DFT results

According to r2SCAN, BaO3Ti (P6_3/mmc, hexagonal) has a V/N of 14.7 A^3/atom. Measurements on BaO3Ti (R3m) find a volume of 12.84 Å³/atom (diffraction).
According to non-SCC DFTB (tight binding), w-BN (P6_3mc, hexagonal) (+2% uniaxial deformation along [0001]) has a V/N of 6.5 A^3/atom. Measurements on unstrained BN (F-43m) find a volume of 5.91 Å³/atom (diffraction).
At the PBE level, BiGe2S8Sb3 (C222, orthorhombic) shows a V/N of 23.9 A^3/atom.
At the PBE level, CoNiSi6Ti (I4mm, tetragonal) shows a V/N of 14.3 A^3/atom.
At the SevenNet-0 (machine-learned potential) level, β-Zn2V2O7 (C2/m) (at 3 GPa) shows a V/N of 12.3 A^3/atom. Measurements on Zn2V2O7 (C2/m) at ambient pressure find a volume of 12.71 Å³/atom (diffraction).
At the vdW-DF-cx level, MoPtSe4 (P-6m2) shows a V/N of 20.6 A^3/atom.
At the MACE-MPA-0 (machine-learned potential) level, Li2NbS6Ta (R3, rhombohedral) shows a V/N of 19.6 A^3/atom.
According to PBE, AlIn2N4Y (I4/mmm, tetragonal) has a V/N of 12.5 A^3/atom.
At the PBE level, Al2IrLi (Fm-3m, cubic) shows a V/N of 13.8 A^3/atom. Experimentally, Al2IrLi (Fm-3m) has a volume of 13.54 Å³/atom (diffraction).
According to CHGNet 0.3.0 (machine-learned potential), HgS4Zn3 (P-4m2, tetragonal) (under biaxial strain of +2.4% in the (001) plane) has a V/N of 22.1 A^3/atom.
According to PBE, CrSb (F-43m, cubic) (pressurized to 10 GPa) has a V/N of 24.8 A^3/atom. As measured, CrSb (P63/mmc) at ambient pressure has a volume of 19.88 Å³/atom (diffraction).
At the PBEsol level, B4P2AsSb (Pmm2) (+1% uniaxial strain along [001]) shows a V/N of 13.6 A^3/atom.
According to SevenNet-0 (machine-learned potential), diamond-cubic Ge (Fd-3m, cubic) has a V/N of 23.8 A^3/atom. In experiments on Ge (Fd-3m), the volume is 22.63 Å³/atom (298 K, diffraction).
According to vdW-DF, PtS8Sn3 (R-3m, rhombohedral) has a V/N of 25.2 A^3/atom.
According to PBEsol, Au2Ag2In (P3m1) has a V/N of 17.9 A^3/atom.
At the GFN1-xTB (tight binding) level, Al4AsP3 (Amm2, orthorhombic) shows a V/N of 21.4 A^3/atom.